Simulation summary

compound; symmetry; system; functional; remark; calculated VBM–CBM gap [eV]; lab value
ZrAs; Fm-3m; (001) biaxial strain, ε_∥ = +1.5%, ε_⊥ = 0; r²SCAN; -; 0.00; unstrained ZrAs (P63/mmc): band gap = 0 eV (metallic, no gap)
SnSiSe4; I-4; -; GLLB-SC; -; 2.94; -
Nb2Hf3N5; R-3m; at 12 GPa; r²SCAN; -; 0.00; -
Sn2CGe; R3m; -; GGA-PBEsol; -; 0.00; -
CuBaO2; Cmcm; -; HSE; -; 0.00; -
In6AlN3Sb4; Cm; at 0.5 GPa; GGA-PBEsol; -; 0.00; -
Sn2Pd2CuAg3; Pm; -; r²SCAN; -; 0.00; -
ordered In0.25Ga0.75As; Amm2; +3% (001) biaxial strain; B3PW91; -; 0.66; In0.25Ga0.75As (alloy, F-43m): band gap = 1.18 eV (film, strained on GaAs, optical measurement)
Bi3Te2S; P-3m1; -; GGA-PBE; -; 0.00; -
TiSnS3Se; P3m1; -; PBEsol0; doubtful: the step to a band edge, which was taken from another method's bands, may not hold here; 1.10; -
CrCdTe2; R3m; -; GGA-PBEsol; -; 0.00; -
ordered Ge0.875Si0.125; P3m1; under uniaxial strain of -2.25% in the [11-20] direction, other dimensions fixed; r2SCAN0; -; 1.45; -
GaIn2YO6; R3; -; r2SCANh; -; 3.37; -
Mo2W; Fmmm; -2% [001] uniaxial strain; GGA-PBEsol; -; 0.00; -
rhombohedral BiAgSe2; -; -; PBE0; -; 1.10; BiAgSe2 (P-3m1): band gap = 0.6 eV (at an unstated temperature)
Bi2Te3; -; freestanding sheet; HSE; -; 1.41; -
Al3GaP2As2; Fmm2; -; HSE06@PBE; -; 1.93; -
PbZrO3; Pnma; -; HSE06@PBE; -; 3.80; -
In3GaN4; P3m1; +2% biaxial strain in the (0001) plane, other dimensions held; GGA-PBE; -; 0.00; -
Cr5B2Si; I4/mcm; in the V5B2Si lattice; r²SCAN; -; 0.00; -
VCrSr2O6; Fm-3m; -; GGA-PBE; -; 0.00; -
Si5C3Ge2; Cm; +3.6% uniaxial strain along [001]; r²SCAN; -; 0.00; -
InScSi2O7; C2; +1% (010) biaxial strain; GGA-PBEsol; -; 3.56; -
HfZr2Nb2N5; Cm; +3% uniaxial strain along [010], other dimensions held; GGA-PBEsol; -; 0.00; -